First-principles data

With r2SCAN, we obtain for ordered Cd₀.₂Hg₀.₈S₀.₂Se₀.₈ (Imm2) a formation energy of -0.35 eV atom⁻¹.
In the lab, unstrained TiAu (Pm-3m) shows a volume of 17.23 Å³/atom (diffraction). Calculations on B11 TiAu (P4/nmm) (+2.4% uniaxial strain along [001]) with HSE06 yield a cell volume per atom of 16.8 Å³ per atom.
With HSE06, we obtain for TaAl₄ (I4/m) a formation energy of -0.21 eV atom⁻¹.
Calculations on Ti₂MoNi (P4/mmm) with r2SCAN (remark: without LO-TO splitting) yield an ω_max(Γ) of 306 cm-1.
Calculations on BaMgAl₂Si (Imm2) with LDA yield a calculated VBM–CBM gap of 0.00 eV.
With PBEsol, we obtain for AuCuS (Cmcm) a mean density of states in a window of roughly ±0.2 eV centred on E_F of 0.079 states/eV per atom, an isotropic shear modulus μ (Hill approximation) of 21.48 GPa, a VRH Young's modulus of 58.41 GPa, a polycrystalline Poisson's ratio ν (Hill average) of 0.360, a polycrystalline longitudinal elastic wave velocity v_l of 3.290 km/s and a transverse sound velocity v_t of the polycrystalline aggregate of 1.539 km/s.
Calculations on CuZn₂GaTe₄ (I-42m) (+1.6% biaxial strain in the (100) plane, other dimensions held) with MACE-MPA-0 (machine-learned potential) yield a lowest optical phonon frequency at Γ (imaginary shown as negative) of 57.16 cm-1.
With r2SCAN, we obtain for Na2PbGeSe4 (Cm) (+1.5% biaxial strain in the (010) plane) a cell volume per atom of 25.7 Å³ per atom.
With PBEsol, we obtain for rock-salt MgTe an isotropic shear modulus μ (Hill approximation) of 33.53 GPa, a VRH Young's modulus of 82.25 GPa, a stiffness matrix element C11 of 100.8 GPa, a stiffness matrix element C12 of 24.81 GPa, a stiffness matrix element C44 of 30.84 GPa and a highest Γ-point phonon frequency of the simulation cell of 177.2 cm-1.
With r2SCAN, we obtain for ordered Cd₀.₂₅Zn₀.₇₅WO₄ (P2) (+2% biaxial strain in the (100) plane, other dimensions held) a lowest optical phonon frequency at Γ (imaginary shown as negative) of 58.74 cm-1, an average high-frequency dielectric constant of 4.704 and a long-wavelength refractive index n_∞ averaged over polarisation directions of 2.169.
Calculations on WSnS2Se2 (P-3m1) with r2SCAN+rVV10 yield a mean density of states in a window of roughly ±0.2 eV centred on E_F of 0.241 states/eV per atom.
With r2SCAN, we obtain for Ga3AsSb2 (Cmc21) a lowest optical phonon frequency at Γ (imaginary shown as negative) of 44.79 cm-1, a lattice thermal conductivity (κ_xx + κ_yy + κ_zz)/3 at 300 K of 18.58 W/m·K and a Tr(κ_L)/3 at 300 K with zero isotopic mass variance of 18.90 W/m·K.
With r2SCAN, we obtain for ScAl₂B₆ (P6/mmm) a formation energy of -0.35 eV atom⁻¹.
Calculations on ordered RuGa₀.₅Al₀.₅ (Fm-3m) (on the lattice of Co2GaAl) with PET-OMAD-S (machine-learned potential) (remark: without LO-TO splitting) yield an ω_max(Γ) of 426 cm-1.
With PET-MAD-S 1.6 (machine-learned potential), we obtain for In₂SiS (R-3m) a cell volume per atom of 21.8 Å³ per atom.
With PBEsol, we obtain for TaZrMn4 (F-43m) a bulk elastic modulus of 226 GPa.